DFT results

W substituting for Sc (site 2 of 2) in Sc6As5Te (C2/m) (1 in 18) was studied in r2SCAN, where its lattice constant a equals 6.756 Å, its lattice constant b equals 11.72 Å, its lattice constant c equals 6.758 Å, its mean distance from the doped site to its 6 nearest neighbours equals 2.697 Å and its change in volume per atom equals -1.301 %.

Within rMS-RPBEl, neutral Cu at an interstitial site in Ge3BiGaTe6 (Cm) (33 atoms per supercell, pure elements as reference) (remark: doubtful: it includes the strain energy of another functional's geometry) is found to have a formation energy of 0.29 eV.

Within PBEsol, the Sn4GeTe5 (11-20) surface (R-3m) (6.6 Å thick) (remark: doubtful: the cells may differ in a second way, such as a distortion that only some of them made, so their differences needn't come from the stated change) is found to have a surface energy of 0.46 J/m2.

Within optB88-vdW, Au3In5Sn (P3m1) is found to have a density of states within about 0.4 eV of the Fermi level of 0.348 states/eV per atom.

the K2NiF4-type Ba2ZrO4 (100) surface (4.2 Å thick) was studied in HSE06, where its calculated smallest direct gap equals 3.863 eV.

Within r2SCAN+D3(BJ), Bi substituting for Pt in Pt3In2 (P63/mmc) (1 in 24) is found to have a density of states within about 0.4 eV of the Fermi level of 0.271 states/eV per atom.

Within HSE06, YbHCl (P4/nmm) is found to have a shear modulus (Hill average) of 26.36 GPa, a Young's modulus (Hill average) of 65.38 GPa, an elastic constant C11 of 93.03 GPa, an elastic constant C12 of 23.52 GPa, an elastic constant C13 of 32.64 GPa and an elastic constant C33 of 40.89 GPa.

Within optB88-vdW, a neutral Ti vacancy in TiBr2I (Ama2) (32-atom cell) is found to have a density of states within about 0.4 eV of the Fermi level of 0.717 states/eV per atom, a spin polarisation near the Fermi level of 8.61 % and a largest spin moment on one atom of 0.351 μB.

Within PBEsol, V5Mo4 (I4/mmm) is found to have a formation energy of -0.11 eV/atom.

Within r2SCAN, Cu2CdSiS4 (I-42m) is found to have a volume of 19.1 Å³/atom. In experiments on Cu2CdSiS4 (Pmn21), the volume is 19.24 Å³/atom (diffraction).

Within PBEsol, the Ti2NbSi6 (001) surface (C222) (13.1 Å thick) is found to have a work function of 3.87 eV.

Within HSE06, the In2Ga2N3As (010) surface (Cm) (6.8 Å thick) is found to have an ionization energy of 5.48 eV.

Within r2SCAN, Rb2MnHgCl6 (Fm-3m) (remark: not the ground state; doubtful) is found to have a hole mass (harmonic mean over directions) of 0.569 m_e.

The (001) surface of Ti6CO2 (Pnnm) (13.3 Å film) was studied in PBEsol, where its work function equals 3.19 eV.

Ti3GeO8 (P2) was studied in HLE16, where its calculated widest gap near the Fermi level equals 2.082 eV and its calculated gap between filled and empty levels equals 2.082 eV.

Ba2Mg4InGa3 (P-4m2) was studied in AM05, where its density of states within about 0.4 eV of the Fermi level equals 0.645 states/eV per atom.

Within PET-MAD-S 1.6 (machine-learned potential), a neutral Mo vacancy (site 2 of 2) in Ta4Mo3 (I4/mmm) (Mo-rich environment, 35 atoms per supercell) is found to have a formation energy of 2.96 eV.

HfZr4Zn3 (P4/mmm) was studied in r2SCAN (remark: doubtful: it relaxed to a cell whose proportions differ from the given one's by over 8%), where its density of states within about 0.4 eV of the Fermi level equals 0.745 states/eV per atom.

A neutral Zn-on-Te antisite in Zn2SeTe (R3m) (28-atom cell, from the pure elements) was studied in PET-OMAD-S (machine-learned potential), where its formation energy equals 3.15 eV.

Neutral vanadium on the Pt site (site 5 of 5) in TaVPt14 (P4/mmm) (32 atoms per supercell) was studied in r2SCAN (remark: doubtful), where its net spin moment of the cell equals 2.302 μB.

TiGeO4 (Pmc21) was studied in r2SCAN, where its lattice constant a equals 3.656 Å, its lattice constant b equals 8.517 Å and its lattice constant c equals 4.923 Å.

the Ti3Ag (100) surface (P4/nmm) (7.2 Å thick) was studied in PBEsol (remark: doubtful: the cells may differ in a second way, such as a distortion that only some of them made, so their differences needn't come from the stated change), where its work function equals 3.65 eV.

Within LDA, a neutral Li vacancy in K2Li2SSe (P4mm) (24 atoms per supercell, pure elements as reference) (remark: doubtful: it includes the strain energy of another functional's geometry) is found to have a formation energy of 3.17 eV.

Within r2SCAN, Sr8Te3Se3 (C2/m) is found to have a calculated band gap of 0.00 eV.

the TiCo2Al3 (110) surface (P4/mmm) (6.0 Å thick) was studied in LDA (remark: doubtful: it includes the strain energy of another functional's geometry), where its surface energy equals 2.36 J/m2.

Within r2SCAN, Cu substituting for Hg (next to 2 Se and 2 Te) in MgHg3Se2Te2 (Pmm2) (1 in 12) is found to have a lattice constant a of 4.454 Å, a lattice constant b of 4.426 Å, a lattice constant c of 12.57 Å, a mean distance from the doped site to its 4 nearest neighbours of 2.499 Å and a change in volume per atom of -2.425 %.

Within HSE12s, the PbSnSSe (010) surface (P21/m) (4.2 Å thick) is found to have an electron affinity of 3.26 eV.

Sc2Rh4TlAl (P4/mmm) was studied in HSE06, where its calculated band gap equals 0.00 eV.

Li substituting for Zn (next to 4 Au and 4 Rh) in Rh3AuZn4 (Pmmm) (substitution level 1/16) was studied in MACE-MPA-0 (machine-learned potential), where its substitution energy equals -0.02 eV.

Within HSE06, Mg3Ni2In2 (R-3m) (remark: doubtful: it includes the strain energy of another functional's geometry) is found to have a formation energy of -0.21 eV/atom.

Within HSE06, SrRhBi (P21/m) (remark: doubtful) is found to have a calculated band gap of 0.23 eV.

SrAg4 (I4/mmm) was studied in r2SCAN, where its lattice constant a equals 4.381 Å and its lattice constant c equals 12.10 Å.